## Ir<sub>4</sub>InAlB<sub>4</sub> in C2/m
vdW-DF2 results
density of states within about 0.2 eV of the Fermi level: 0.164 states/eV per atom

## Ti2ZnSn in Pmmm, at 1.5 GPa
r2SCAN+rVV10 results
volume: 16.7 Å³ per atom

## Ge3Si13 in Cm, +1.6% biaxial strain in the (001) plane, other dimensions held
DFT-PBEsol results
calculated band gap: 0.39 eV

## TaNb<sub>3</sub>Se<sub>8</sub> in P2/m
DFT (r2SCAN) results
density: 6.721 g/cm³
mean distance to the nearest neighbour: 2.558 Å
lattice constant a: 5.886 Å
lattice constant b: 3.490 Å
lattice constant c: 13.13 Å
β of the conventional cell: 90.09 °

## La<sub>2</sub>RuMnO<sub>6</sub> in Fm-3m
hybrid DFT (HSE06) results
calculated band gap: 0.00 eV

## ferroelectric lithium tantalate in R3c, -4.5% biaxial strain in the (0001) plane, other dimensions held
HSE06@PBE results
calculated band gap: 5.91 eV
expt.: unstrained LiTaO3 (R3c): band gap = 4.71 eV (UV absorption edge)

## Y<sub>2</sub>ReO<sub>5</sub> in P4/n
r2SCAN+D3(BJ) results
formation energy: -3.13 eV per atom

## LaYH<sub>6</sub>O<sub>6</sub> in P-6, +1.2% biaxial strain in the (0001) plane
DFT (r2SCAN) results
strain normal to the (0001) plane: -0.807 %

## tetradymite-type Sb<sub>2</sub>SeTe<sub>2</sub>, +2.25% uniaxial strain along [11-20]
PBE+D3(BJ) results
energy relative to the unstrained cell: 2.625 meV/atom
uniaxial stress, positive in tension: 1.256 GPa

## GaSc2N3 in P-3m1
PET-MAD-S 1.6+D3(BJ) (machine-learned potential) results
formation energy: -1.62 eV per atom

## VMo<sub>2</sub>N<sub>3</sub> in P-6m2
DFT (r2SCAN) results
density of states within about 0.4 eV of the Fermi level: 0.475 states/eV per atom

## IrMoO5 in Amm2, -1.5% biaxial strain in the (001) plane
DFT-PBE results
volume: 13.0 Å³ per atom

## In2MnPbTe4 in I-42m
PET-OMat-S (machine-learned potential) results
highest zone-centre vibration of the computed cell: 164.3 cm⁻¹

## BiSbSe<sub>3</sub> in C2/m
DFT (LDA) results
hole mass (harmonic mean over directions): 0.517 m_e

## GeSiO4 in Cmmm, -1% biaxial strain in the (001) plane
DFT-PBEsol results
electron effective mass: 0.35 electron masses

## CdPbH4 in P4/mmm
MACE-MPA-0 (machine-learned potential) results
formation energy: 0.42 eV per atom